Within hybrid DFT (HSE06), TaCs2O3F in P1, #1 is found to have a computed band gap of 3.83 eV.
Within hybrid DFT (HSE06), Al2SrH2 in P-3m1, #164 is found to have a computed band gap of 0.00 eV.
Within hybrid DFT (HSE06), TlCuHfSe3 in Cmcm is found to have a computed band gap of 1.24 eV.
Within hybrid DFT (HSE06), V2NaKO6 in R-3, #148 is found to have a computed band gap of 4.07 eV.
Mo3CuTe3I in P-1, #2 was studied in hybrid DFT (HSE06), where its computed band gap equals 1.36 eV.
Al4Ba4Si4H3 in P3m1, #156 was studied in DFT (r2SCAN), where its computed band gap equals 0.00 eV.
Al2TlAsSe6 in P1, #1 was studied in hybrid DFT (HSE06), where its computed band gap equals 1.94 eV.
FeInN2 in Pna21 was studied in DFT (r2SCAN), where its computed band gap equals 1.09 eV.
CrSb2S4I in C2/m, #12 was studied in hybrid DFT (HSE06), where its computed band gap equals 1.50 eV.
BiTeCl (bismuth tellurochloride) in Pnma, #62 was studied in r²SCAN+rVV10, where its computed band gap equals 1.55 eV. As measured, BiTeCl (P63mc) has a band gap of 0.77 eV (an absorption edge that doping may raise slightly, at 5 K, by infrared transmission, on thin flakes).
Within DFT (r2SCAN), Pd3SrAs in P4mm, #99 is found to have a computed band gap of 0.00 eV.
GeAsSe in C2/m, #12 was studied in r²SCAN+D4, where its computed band gap equals 0.63 eV.
GaSrGeH in P3m1, #156 was studied in G0W0 with spin-orbit coupling, where its computed band gap equals 1.24 eV.
Within hybrid DFT (HSE06), Hg2As3F in C2/c is found to have a computed band gap of 1.40 eV.
Within hybrid DFT (HSE06), WKO2N in Pmc21, #26 is found to have a computed band gap of 2.54 eV.
Within hybrid DFT (HSE06), tetragonal scheelite BVO is found to have a computed band gap of 3.26 eV.
LiBaTeF in P4/nmm was studied in hybrid DFT (HSE06), where its computed band gap equals 3.39 eV.
Within HSE06 with spin-orbit coupling, InOI (indium oxyiodide) in Pmmn, #59 is found to have a computed band gap of 1.80 eV.
SnHfBa2O6 in I4/mmm, #139 was studied in hybrid DFT (HSE06), where its computed band gap equals 5.57 eV.
InGaS2 in R3m was studied in hybrid DFT (HSE06), where its computed band gap equals 1.86 eV.
Within r²SCAN+rVV10, RbHTe in Pmc21, #26 is found to have a computed band gap of 2.30 eV.
Within hybrid DFT (HSE06), WCa2O5 in P21/c, #14 is found to have a computed band gap of 4.89 eV.
InGe2SbTe5 in P3m1 was studied in r²SCAN+rVV10, where its computed band gap equals 0.00 eV.
ArBiCl3 in R3m, #160 was studied in r²SCAN+rVV10, where its computed band gap equals 1.65 eV.